DFT results

Crystal & Symmetry & Case & experiment & Method & Result \\
\hline
SnSTe & P3m1 & - & - & rev-vdW-DF2 & formation energy from the elements -0.23 eV atom⁻¹ \\
pyrochlore-type In$_2$Si$_2$O$_7$ & - & - & In2Si2O7 (C2/m): volume 11.89 Å³/atom (300 K, diffraction) & GGA-PBE & volume 9.9 Å³ per atom \\
TiAl4 & Immm & - & - & revPBE & density of states within about 0.2 eV of the Fermi energy 0.672 states/eV per atom \\
ZrTiN$_2$ & R$\bar{3}$m & - & - & GGA-PBE & density of states within about 0.4 eV of the Fermi energy 0.413 states/eV per atom \\
In3GaAl4O12 & R3 & - & - & HSE06@PBE & calculated energy band gap 4.38 eV \\
TiAl & Pmmm & - & TiAl (P4/mmm): formation enthalpy -74.5 kJ/mol & GGA-PBEsol & formation energy from the elements -0.20 eV atom⁻¹ \\
WS$_2$ & P6$_3$/mmc & 2D sheet, 1-layer & WS2 (P63/mmc): optical gap 2.1 eV (monolayer) & HSE & calculated energy band gap 2.42 eV \\
NaTl-type LiCd & Fd-3m & (111) surface, 11.6 Å film & - & GGA-PBE & density of states within about 0.2 eV of the Fermi energy 0.403 states/eV per atom \\